DFT results

| formula | space group | experimental value | functional | result |
|---|---|---|---|---|
| hexagonal K3AuHgC16 | #187 | - | r2SCAN | atomic volume 15.4 A^3/atom |
| monoclinic RbHgGeF6 | #12 | - | HSE06 | ΔEf -2.42 eV atom⁻¹ |
| trigonal Ge2SiO6 | #149 | - | the Wannier-Mott model (on r²SCAN's masses and permittivity) | exciton binding energy Eb (Wannier–Mott model) 0.202 eV; exciton radius in the hydrogenic Wannier-Mott model 9.2 angstrom |
| cubic KTaO3 | #221 | volume 12.69 Å³/atom (298 K, diffraction) | HSE06 | atomic volume 12.7 A^3/atom |